Calculated properties

formula & space group & case & method & result & observed \\
\hline
ordered Sn$_{0.5}$GeSi$_{1.5}$N$_{4}$ & C2 & - & DFT (r2SCAN) & mean distance from the Sn site to its 4 nearest neighbours 1.984 Å & - \\
lanthanum fluoride LaF$_{3}$ & Pm$\bar{3}$m & - & DFT (PBE) & static dielectric constant 7 & LaF3 (hexagonal, P-3c1): static permittivity 13 \\
SnMgO2 & Pm & - & DFT (PBE) & electron effective mass 0.66 m_e & - \\
ordered Ga$_{0.5}$Al$_{0.5}$N & P3m1 & - & DFT (r2SCAN) & mean electronic relative permittivity 4.767; long-wavelength refractive index (mean over directions) 2.183; birefringence (extraordinary less ordinary index) 0.032 & Ga0.5Al0.5N (alloy, P63mc): electronic permittivity 4.4 (film, in the basal plane, infrared ellipsometry) \\
aluminum scandium indium nitride AlSc$_{4}$InN$_{6}$ & C2/m & - & DFT (r2SCAN) & hole mass (harmonic mean over directions) 0.516 m_e & - \\
CaSi2 & Fm-3m & - & DFT (r2SCAN) & density 2.201 g/cm³; mean distance to the nearest neighbour 2.868 Å; lattice constant a 6.623 Å; shortest distance from Ca to another atom 2.868 Å & CaSi2 (R-3m): density 2.5 g/cm³ (298 K) \\
thortveitite-type In2Ge2O7 & C2/m & -0.8% uniaxial strain along [100] & DFT (PBE) & electron effective mass 0.23 m_e & - \\
monoclinic AlNbO4 & C2/m & - & DFT (PBE) & lattice constant a 12.25 Å; lattice constant b 3.793 Å; lattice constant c 6.537 Å; density 4.222 g/cm³; mean distance to the nearest neighbour 1.874 Å; β of the conventional cell 107.8 ° & a = 12.156, b = 3.735, c = 6.489 Å (X-ray powder diffraction, on the paper's own axes) \\
barium monoferrite (BaFe$_{2}$S$_{4}$) & I4/m & +0.8% biaxial strain in the (001) plane & DFT (PBE) & electron effective mass 4.14 m_e & - \\
Al$_{5}$BN$_{6}$ & R3 & +0.5% biaxial strain in the (0001) plane & DFT (PBEsol) & electron effective mass 0.34 m_e & - \\
Co2CuAl2 & R3m & - & DFT (PBEsol) & resistivity times mean free path, ρλ (mean over directions) 9.332 10⁻¹⁶ Ω m²; resistivity times mean free path, ρλ (in the basal plane) 8.398 10⁻¹⁶ Ω m²; resistivity times mean free path, ρλ (along c) 12.01 10⁻¹⁶ Ω m² & - \\
MgIn$_{3}$ intermetallic & Pm$\bar{3}$m & - & DFT (PBEsol) & formation energy -0.1 eV/atom & - \\